Simulation summary

crystal  space group  case  method  remark  result  experimental value
Zr3IrN  Cmcm  -  r²SCAN  -  modulus of rigidity 82 GPa; E 214 GPa  -
hafnium titanium germanide (HfTi₂Ge)  #63  (111) surface  r²SCAN  -  specific surface energy 2.03 J/m^2  -
Hf-Ag compound Hf₂Ag  #140  (001) surface  r2SCAN+rVV10  -  specific surface energy 1.82 J/m^2  -
silver oxide (Ag₄O₃)  #141  -  r²SCAN  the magnetic order is undecided  total magnetic moment per atom 0.00 μB/atom  -
Hf11N12  P-1  -  r2SCAN+rVV10  -  formation energy from the elements -1.99 eV per atom  -
Er-Cu-Ga-Al compound Er₃CuGa₂Al₃  #189  -  r²SCAN  4f moments left out  total magnetic moment per atom 0.00 μB/atom  -
magnesium copper arsenide (MgCuAs)  #62  -  r²SCAN  -  volume 16.3 Å³ per atom  volume 16.40 Å³/atom (diffraction)
strontium calcium oxide (SrCa₂O₃)  #164  -  QSGW with the vertex  -  E_g (QSGW with vertex corrections) 7.20 eV; E_g^dir (QSGW + vertex) 7.52 eV  -
yttrium zirconium nitride (Y₃Zr₄N₈)  #12  -  r²SCAN  -  crystallographic density D_x 5.98 g/cm³; decomposition energy ΔE_d (compound minus competing phases) 133 meV/atom; cohesive energy per atom 6.69 eV per atom; N(E_F) 0.11 per eV per atom  -
Ag₂HgGeTeS₃  #8  point defect V_Hg  the study of a defect in DD-RSH-CAM (with r2SCAN+rVV10's lattice and size correction)  -  DD-RSH-CAM acceptor transition level of the defect relative to the valence band maximum 0.45 eV; deepest defect level from the nearest band edge (DD-RSH-CAM) 0.45 eV  -
Al2SiTe  Pna21  -  r²SCAN  -  crystallographic density D_x 3.30 g/cm³; decomposition energy ΔE_d (compound minus competing phases) 43 meV/atom; cohesive energy per atom 3.72 eV per atom  -
magnesium beryllium sulfide (MgBe₂S₃)  #9  point defect As_S  r2SCAN, against HSE06's band edges  -  donor energy level below the bottom of the conduction band 2.86 eV; acceptor transition level relative to the valence band maximum 2.00 eV; depth ΔE of the deepest defect level from the closer of E_c and E_v 2.00 eV  -
Pm-Ni compound Pm₂Ni  #12  -  r²SCAN  -  formation energy from the elements -0.21 eV per atom  -
lithium aluminum selenide (LiAlSe₂)  #33  -  HSE  -  volume 23.4 Å³ per atom  -
Mg-Hf-In compound Mg₂HfIn₃  #65  -  r2SCAN+rVV10  -  volume 21.2 Å³ per atom  -
zircon-type ScVO₄  -  point defect Zn_Sc  the study of a defect in HSE06 (with r2SCAN's lattice and size correction)  -  HSE06 donor ionization energy 3.16 eV; HSE06 acceptor ionisation energy of the defect, measured from the top of the valence band 1.08 eV; deepest defect transition level measured from the nearer of the VBM and CBM (HSE06) 1.08 eV  -